First-principles data

According to AM05, KH in Fm-3m has a volume of 23 Å³ per atom. Measurements on it find a volume of 23.15 Å³/atom (diffraction). At the vdW-DF3-opt2 level, gamma-InSe in R3m shows a volume of 30 Å³ per atom. At the r2SCANh level, β-K2SO4-type Tl$_2$SeO$_4$ shows a volume of 19 Å³ per atom. When it is measured, the volume is 18.91 Å³/atom (diffraction). According to HSE06+D3, pseudowollastonite-type SrSiO$_3$ has a volume of 14 Å³ per atom. In the lab, it shows a volume of 14.92 Å³/atom (293 K, diffraction). At the DFT-HSE06 level, tetragonal CuAs$_2$O$_4$ in P4$_2$/mbc shows a volume of 16 Å³ per atom. In experiments on it, the volume is 14.65 Å³/atom (diffraction). At the optB86b-vdW level, monoclinic Pb$_2$NbO$_2$(SeO$_3$)$_2$Cl in P2$_1$ shows a volume of 16 Å³ per atom. Experimentally, Pb2NbO2(SeO3)2Cl (P21) has a volume of 16.40 Å³/atom (293 K, diffraction). At the HSE06+D3 level, orthorhombic Dy$_4$GaSbS$_9$ in Aea2 shows a volume of 21 Å³ per atom. When it is measured, the volume is 21.73 Å³/atom (293 K, diffraction). At the DFT-HSE06 level, honeycomb Li$_2$IrO$_3$ shows a volume of 9 Å³ per atom. At the PET-OMat (a learned potential that was trained on PBE), at its own relaxed structure and not DFT's level, ScCl3 in R-3 shows a volume of 30 Å³ per atom. Experiment gives it a volume of 26.11 Å³/atom (293 K, diffraction). At the DFT-PBE level, ferroelectric LiTaO$_3$ in R3c shows a volume of 11 Å³ per atom. In the lab, LiTaO3 (R3c) shows a volume of 10.57 Å³/atom (293 K, diffraction). According to optB88-vdW, triclinic AgBiP$_2$S$_6$ in P$\bar{1}$ has a volume of 22 Å³ per atom. As measured, AgBiP2S6 (P-1) has a volume of 21.67 Å³/atom (293 K, diffraction). At the SCAN level, orthorhombic SrH$_2$ shows a volume of 15 Å³ per atom. In experiments on it, the volume is 14.93 Å³/atom (293 K, diffraction). According to optB86b-vdW, monoclinic TaPt$_3$ in P2$_1$/m has a volume of 16 Å³ per atom. As measured, it has a volume of 15.35 Å³/atom (diffraction). According to r2SCAN0, rhombohedral LiBaB$_9$O$_{15}$ in R$\bar{3}$c has a volume of 11 Å³ per atom. When it is measured, the volume is 11.43 Å³/atom (diffraction). At the revPBE+D3 level, hexagonal perovskite Ba$_5$Ta$_4$O$_{15}$ shows a volume of 14 Å³ per atom. When it is measured, the volume is 14.23 Å³/atom (diffraction). At the PBE0 level, tetragonal TiAu$_2$ in I4/mmm shows a volume of 17 Å³ per atom. As measured, it has a volume of 16.74 Å³/atom (diffraction). At the DFT-PBEsol level, orthorhombic BiMn$_2$O$_5$ in Pbam shows a volume of 11 Å³ per atom. Measurements on it find a volume of 11.59 Å³/atom (diffraction). According to PET-MAD (a learned potential that was trained on r2SCAN), at its own relaxed structure and not DFT's, rhombohedral NaBO$_2$ in R$\bar{3}$c has a volume of 11 Å³ per atom. In experiments on it, the volume is 11.08 Å³/atom (diffraction). According to MS2, monoclinic KCu$_4$AsS$_4$ in P2$_1$ has a volume of 19 Å³ per atom. When KCu4AsS4 (P21) is measured, the volume is 19.65 Å³/atom (293 K, diffraction). According to PBE+D3, Re2Al in I4/mmm has a volume of 14 Å³ per atom. At the r2SCAN+rVV10 level, C15 ZrV$_2$ shows a volume of 17 Å³ per atom. Experiment gives it a volume of 17.23 Å³/atom (diffraction). At the revPBE+D3 level, Y$_2$C electride shows a volume of 22 Å³ per atom. Experimentally, Y2C (R-3m) has a volume of 22.71 Å³/atom (diffraction). According to PET-OMATPES (a learned potential that was trained on r2SCAN), at its own relaxed structure and not DFT's, orthorhombic Ni$_3$B in Pnma has a volume of 9 Å³ per atom. As measured, Ni3B (Pnma) has a volume of 9.48 Å³/atom (293 K, diffraction). At the RPBE level, BaEr2CuO5 in Pnma shows a volume of 14 Å³ per atom. Measurements on it find a volume of 13.53 Å³/atom (diffraction). At the vdW-DF2 level, CrF2 in P21/c shows a volume of 14 Å³ per atom. In the lab, it shows a volume of 12.96 Å³/atom (diffraction). At the revTPSS level, SrAl2O4 in P21 shows a volume of 14 Å³ per atom. When it is measured, the volume is 13.71 Å³/atom (diffraction). At the DFT (LDA) level, Cs2ZnGe3Te8 in P212121 shows a volume of 33 Å³ per atom. As measured, it has a volume of 35.86 Å³/atom (293 K, diffraction). According to DFT-r2SCAN, monoclinic double perovskite Sr$_2$YbNbO$_6$ has a volume of 14 Å³ per atom. In experiments on it, the volume is 13.83 Å³/atom (295 K, diffraction). At the r2SCAN+D4 level, CsCl-type YAg shows a volume of 24 Å³ per atom. In experiments on it, the volume is 23.70 Å³/atom (diffraction). At the r2SCANh level, Zr$_2$InC MAX phase shows a volume of 18 Å³ per atom. At the vdW-DF2 level, D022 TiAl$_3$ shows a volume of 16 Å³ per atom. At the PBE0 level, rhombohedral Cs$_4$PbBr$_6$ shows a volume of 45 Å³ per atom. Experiment gives it a volume of 42.74 Å³/atom (293 K, diffraction).